Calculated properties

formula	symmetry	case	functional	remark	calculated band-gap energy [eV]	observed
MnFeGe	#59	-	LDA	-	0.00	-
Cd2Hg2ZnSe3S2	#8	-	PBEsol+D3	doubtful: the gap is so narrow that the bands may be crossed or inverted	0.13	-
Hf2TiO6	#136	(001) face, t_film = 14.0 Å	HSE06	-	4.01	-
AsP	#156	two-dimensional crystal, thickness of 4 layers	r²SCAN+D3(BJ)	doubtful: the smearing may have much effect on the result	0.17	bulk P0.5As0.5 (alloy, Cmce): band gap = 0.26 eV (absorption edge from polarised infrared reflection)
Mg2SnGeN4	#7	-	DD-r²SCANH	-	3.62	-
Ag4Cu	#123	(110) face, t_film = 8.1 Å	HSE06	-	0.00	-
Ag2HgGeS4	#82	-	PBEsol+D3(BJ)	-	0.38	-
TaNbWMo	#99	-	PBEsol	-	0.00	-
SnGe3SSe3	Pm	-	vdW-DF-cx	-	0.00	-
Ir2Sn3	#15	(110) face, t_film = 10.3 Å	TM	-	0.00	-
Cs3Ag2Cl3I2	I4/mmm	-	mTASK	-	2.27	-
In6Te2SeS12	#87	-	LDA	-	1.33	-
Cs2MnCl6	#225	(110) face, t_film = 10.7 Å	r²SCAN	-	1.34	-
Pd8ZnIn2	#12	-	HSE06	-	0.00	-
Sn3GeTe4	#123	-	LDA	-	0.00	-
IrPtGe2	#11	-	HSE06	-	0.00	-